When In2O2ClBr (Pmm2) (+2.25% shear strain between [100] and [001]) is calculated with PBE0@PBE, the calculated smallest valence-to-conduction band gap at the same k-point is 4.001 eV. When ordered Mg0.5Zn0.5O (R3m) (under biaxial strain of +2.4% in the (0001) plane, other dimensions fixed) is calculated with PBEsol+D3(BJ), the calculated smallest valence-to-conduction band gap at the same k-point is 1.545 eV. In experiments on Mg0.5Zn0.5O (alloy, P63mc), the band gap is 4.5 eV (film). We ran GLLB-SC on cubic cesium tin bromide (Pm-3m) and found that its calculated smallest valence-to-conduction band gap at the same k-point is 1.018 eV. When AlB3As4 (P-43m) (-1.5% biaxial strain in the (001) plane) is calculated with LDA, the calculated smallest valence-to-conduction band gap at the same k-point is 0.859 eV. When ordered Si0.5Ge0.5O2 (Cmmm) (-2.25% (001) biaxial strain) is calculated with GW (G₀W₀@PBE), the calculated smallest valence-to-conduction band gap at the same k-point is 5.958 eV. When ordered Sn0.5Si0.5O2 (P-42_1m) is calculated with PBEsol, the calculated smallest valence-to-conduction band gap at the same k-point is 1.700 eV. We ran HSE06 on the tin silicide SnSi5 (P3m1) and found that its calculated smallest valence-to-conduction band gap at the same k-point is 0.952 eV. We ran PBE+D3(BJ) on RbPb2I5 (I4/mcm) (at 4 GPa) and found that its calculated smallest valence-to-conduction band gap at the same k-point is 1.733 eV. When CdI2-type hafnium diselenide (-0.5% (0001) biaxial strain) is calculated with PBE+D3(BJ), the calculated smallest valence-to-conduction band gap at the same k-point is 1.303 eV. When unstrained HfSe2 (1T, P-3m1) is measured, the smallest direct gap is 2.02 eV (reflectivity). We ran PBEsol+D3(BJ) on wurtzite AlAs (P63mc) and found that its calculated smallest valence-to-conduction band gap at the same k-point is 1.736 eV. Experiment gives AlAs (cubic, F-43m) a smallest direct gap of 2.95 eV. We ran HSE06 on cadmium ferrite (CdFe2O4) (I4_1/amd) (+2% (001) biaxial strain) (remark: doubtful: the step to a band edge, which was taken from another method's bands, may not hold here) and found that its calculated smallest valence-to-conduction band gap at the same k-point is 2.809 eV. When CdFe2O4 (alloy, Fd-3m) is measured, the smallest direct gap is 2.1 eV (film, 130 nm, optical absorption). We ran r2SCAN+D3(BJ) on ordered Sr0.5Ca0.5TiO3 (I-42m) (sheared by +1.5% between the [100] and [001] axes) and found that its calculated smallest valence-to-conduction band gap at the same k-point is 2.696 eV. When CuCl (Fm-3m) is calculated with LDA, the calculated smallest valence-to-conduction band gap at the same k-point is 1.772 eV. When CuCl (F-43m) is measured, the band gap is 3.4 eV (4 K). We ran PBEsol on the scandium zinc indium oxide ScZnInO4 (R3m) (+0.5% (0001) biaxial strain) and found that its calculated smallest valence-to-conduction band gap at the same k-point is 1.787 eV. We ran HSE06 on boron nitride (BN) (F-43m) and found that its calculated smallest valence-to-conduction band gap at the same k-point is 10.47 eV. When BN (hexagonal (h-BN), P63/mmc) is measured, the smallest direct gap is 6.4 eV (film, 300 K, photocurrent spectroscopy). When ordered K0.5Na0.5H2N (Pm) is calculated with PBE0, the calculated smallest valence-to-conduction band gap at the same k-point is 4.228 eV. We ran HSE06@PBE on Ba6SiGeO10 (I-42m) and found that its calculated smallest valence-to-conduction band gap at the same k-point is 4.952 eV. We ran PBE on ordered Al1.5Ga0.5O3 (R3) and found that its calculated smallest valence-to-conduction band gap at the same k-point is 4.636 eV. Measurements on Al1.5Ga0.5O3 (alloy, R-3c) find a band gap of 7.88 eV (film, XPS energy-loss onset). When coesite (silica) is calculated with GLLB-SC, the calculated smallest valence-to-conduction band gap at the same k-point is 9.657 eV. In the lab, SiO2 (P42/mnm) shows an optical gap of 8.75 eV (single crystal, 290 K, optical absorption threshold). We ran GW (G₀W₀@PBEsol) on KLaTiO4 (I4mm) and found that its calculated smallest valence-to-conduction band gap at the same k-point is 3.989 eV. In experiments on KLaTiO4 (P4/nmm), the band gap is 4.09 eV (powder). We ran HSE06@PBE on a free-standing 2D crystal of YInTe2Cl2 and found that its calculated smallest valence-to-conduction band gap at the same k-point is 2.681 eV. When GaAlAs2 (P3m1) (on the lattice of GaAlP2) is calculated with GLLB-SC, the calculated smallest valence-to-conduction band gap at the same k-point is 2.170 eV. We ran PBE0@PBE on Li2TaNbO6 (R3) and found that its calculated smallest valence-to-conduction band gap at the same k-point is 6.732 eV. When KNbO2S (P4mm) (+3% (001) biaxial strain) is calculated with HSE06@PBE, the calculated smallest valence-to-conduction band gap at the same k-point is 3.388 eV.